DFT results

CuGaZrTe3 (space group P21/m) | r2SCAN+rVV10 | computed least direct gap: 0.11 eV | computed band gap with spin-orbit coupling: 0.00 eV
YRbGeSe3 (space group P21/m, #11) | HSE06 | computed least direct gap: 1.59 eV | computed band gap with spin-orbit coupling: 1.51 eV
Zn3(PO4)2 (space group P21/c) | HSE06 | computed least direct gap: 5.69 eV | computed band gap with spin-orbit coupling: 5.14 eV
SnAg3Y3Se8 (space group R-3m, #166) | HSE06 | computed least direct gap: 0.78 eV | computed band gap with spin-orbit coupling: 0.37 eV | computed least direct gap with spin-orbit coupling: 0.67 eV
columbite-type magnesium niobate | GW (G0W0@r2SCAN) | computed least direct gap: 5.56 eV | quasiparticle weight at valence top: 0.75 | quasiparticle weight at conduction bottom: 0.79 | computed band gap with spin-orbit coupling: 5.56 eV | computed least direct gap with spin-orbit coupling: 5.56 eV [experimental value: optical gap = 4.2 eV (single crystal, 15 K, optical absorption edge)]
BiAuNaK (space group P21/m, #11) | HSE06 | computed least direct gap: 1.26 eV | computed band gap with spin-orbit coupling: 0.64 eV | computed least direct gap with spin-orbit coupling: 0.89 eV
RbUBr6 (space group R-3) | HSE06 | computed least direct gap: 2.86 eV
Co2PoO3Cl2 (space group P21/m) | HSE06 | computed least direct gap: 4.07 eV | computed band gap with spin-orbit coupling: 3.55 eV